formula & space group & theory & V/N [A^3/atom] & experiment \\
\hline
Al$_3$Ni$_2$Ce & P6/mmm, no. 191 & r²SCAN0 & 16.4 & - \\
RhSi & P2$_1$/c, no. 14 & B3LYP & 13.8 & volume 13.04 Å³/atom (diffraction) \\